DFT results

Task: estimate the revPBE result for zinc-blende mercury selenide.
Answer: formation energy -0.1 eV per atom
Experimentally, it has a formation enthalpy of -59.5 kJ/mol, or -0.308 eV/atom (298 K).

Task: estimate the BLYP result for rock-salt cobalt(II) oxide.
Answer: formation energy -0.7 eV per atom
Experiment gives it a formation enthalpy of -57.5 kcal/mol (298 K, crystalline).

Task: estimate the PBE0 result for scheelite strontium tungstate (No. 88).
Answer: formation energy -2.7 eV per atom
Experiment gives it a formation enthalpy of -1639.7 kJ/mol, or -2.8324 eV/atom (tetragonal, 298 K).

Q: What does PBE0 give for antifluorite magnesium germanide (No. 225)?
A: The formation energy is -0.3 eV per atom.
Experiment gives Mg2Ge (Fm-3m) a formation enthalpy of -115 kJ/mol, or -0.399 eV/atom (CaF2 type (C1), 298 K).

Task: estimate the r²SCAN0 result for KY(TeO3)2 (Pnma).
Answer: formation energy -2.0 eV per atom

Task: estimate the r²SCAN0 result for Y$_{2}$Fe$_{14}$B (No. 136).
Answer: formation energy -0.1 eV per atom

Q: What does r²SCAN+rVV10, corrected for spin-orbit coupling give for hexagonal rhenium diboride?
A: The formation energy is -0.4 eV per atom.

Task: estimate the HSE06 result for C14 YOs2 (P63/mmc).
Answer: formation energy -0.3 eV per atom
As measured, it has a formation enthalpy of -74.4 kJ/mol (powder, direct synthesis calorimetry at 1473 K).

Task: estimate the r²SCAN+D3 result for hexagonal tungsten carbide (No. 187).
Answer: formation energy -0.2 eV per atom
In the lab, WC (P-6m2) shows a formation enthalpy of -9.1 kcal/mol (hexagonal).

Q: What does B3LYP give for ReB$_{4}$ (rhenium tetraboride) (No. 194)?
A: The formation energy is -0.1 eV per atom.

Q: What does HSE06+D3 give for Na$_{2}$Be$_{4}$(B$_{2}$O$_{5}$)(BO$_{3}$)$_{2}$ (No. 1)?
A: The formation energy is -2.6 eV per atom.

Q: What does LAK give for FeSi-type PdGa?
A: The formation energy is -0.5 eV per atom.
When PdGa (P213) is measured, the formation enthalpy is -143.2 kJ/mol (powder, direct synthesis calorimetry).

Task: estimate the vdW-DF-cx result for blythite (Mn$_{5}$Si$_{3}$O$_{12}$).
Answer: formation energy -2.1 eV per atom

Task: estimate the r²SCAN+rVV10, corrected for spin-orbit coupling result for wolframite indium tantalate.
Answer: formation energy -2.7 eV per atom

Task: estimate the vdW-DF2 result for BaAl$_{4}$Se$_{7}$ (No. 7).
Answer: formation energy -1.2 eV per atom

Task: estimate the r2SCAN result for cotunnite-type lead bromide.
Answer: formation energy -1.1 eV per atom
When PbBr2 (Pnma) is measured, the formation enthalpy is -278.7 kJ/mol, or -0.9628 eV/atom (standard enthalpy quoted from a thermochemical table).